Simulation summary

r2SCAN+SOC gives AlGa4N3As2 in Cm, monoclinic (remark: doubtful: it includes the strain energy of another functional's geometry) a ΔHf of -0.46 eV/atom.
GGA-PBEsol gives UCs2O2Cl4 in C2/m, monoclinic ((001) biaxial strain, ε = +1.5%) a volume per atom of 29.1 Å³/atom. When unstrained UCs2O2Cl4 (C2/m) is measured, the volume is 29.24 Å³/atom (diffraction).
LDA predicts that Cr5Mo in Cmmm, orthorhombic has a volume per atom of 11.6 Å³/atom.
r2SCAN+SOC gives Ga3Pd4MgCa2 in P-4m2, tetragonal a DOS near EF (about ±0.2 eV) of 0.412 states/eV per atom.
HSE predicts that ordered Cs0.5Rb0.5Ag3Te2 in C2/m, monoclinic (+1.6% [001] uniaxial strain) (remark: doubtful: the result may have an error that comes from the set-up or the analysis) has a hole effective mass (harmonic mean over directions) of 0.650 mₑ.
GGA-PBEsol gives stannite ZnCu2GeSe4 in I-42m, tetragonal (under uniaxial strain of +3% in the [110] direction, other dimensions fixed) an energy relative to the unstrained structure of 6.447 meV per atom and an axial stress under uniaxial loading (tensile positive) of 3.170 GPa.
GGA-PBEsol gives Al12Pt3Co in P4/mmm, tetragonal (-2.25% biaxial strain in (001), no Poisson relaxation) (remark: doubtful) an energy relative to the unstrained structure of 16.40 meV per atom.
RPA@PBEsol predicts that Fe3Ti in Pm-3m, cubic (remark: doubtful: it includes the strain energy of another functional's geometry) has a ΔHf of 0.04 eV/atom.
r²SCAN gives Fe5CoNi in R3m (+1.5% biaxial strain in the (10-10) plane) a DOS near EF (about ±0.2 eV) of 0.809 states/eV per atom, a spin polarization around the Fermi energy of -68.57 % and a maximum site-projected spin moment of 2.771 Bohr magnetons.
mBEEF gives Zn4Ag4Au in I4/mmm, tetragonal a DOS near EF (about ±0.2 eV) of 0.271 states/eV per atom.
r²SCAN gives NiZr2S4 in Cm, monoclinic (-1.5% [010] uniaxial strain) a cell parameter a of 13.32 angstrom, a unit-cell edge length b of 3.631 angstrom, a lattice constant c of 6.336 angstrom, a crystallographic density Dx of 4.568 g/cm3, an average nearest-neighbor distance of 2.359 angstrom and a shortest center-to-vertex distance in the Zr coordination polyhedron of 2.537 angstrom.
evGW0@r2SCAN predicts that LaSH in P-6m2, hexagonal (at 3 gigapascals) has a theoretical band gap of 3.66 eV.